DFT results

Within DFT (r2SCAN), tetragonal BaSn$_2$P$_2$ (P4$_2$mc) is found to have a magnetic moment per atom of 0.00 μB/atom.
hexagonal tantalum digermanide (P6$_2$22) was studied in DFT (r2SCAN), where its formation energy from the elements equals -0.20 eV atom⁻¹.
Within DFT (r2SCAN), γ-magnesium orthosilicate is found to have an average volume per atom of 9.3 Å^3/atom. In experiments on Mg2SiO4 (Fd-3m), the volume is 9.36 Å³/atom (diffraction).
orthorhombic Ni$_5$Zn$_2$Sn (Cmmm) was studied in DFT (r2SCAN), where its modulus of rigidity equals 67 GPa and its Young's modulus E equals 178 GPa.
Within hybrid DFT (HSE06), triclinic InSe$_3$ (P1) is found to have a calculated minimum direct energy gap of 1.39 eV.
Within TASK, monoclinic ordered K$_{0.5}$Na$_{0.5}$NbO$_3$ (Pm) is found to have a calculated E$_g$^dir − E$_g$ (TASK) of 0.39 eV.
Within TASK, Li2CdGeS4 (Pmn21) is found to have a calculated E$_g$^dir − E$_g$ (TASK) of 0.00 eV.
Within DFT (r2SCAN), hexagonal Ti$_4$AgC$_3$ (P6$_3$/mmc) (remark: the magnetic order is undecided) is found to have a magnetic moment per atom of 0.03 μB/atom.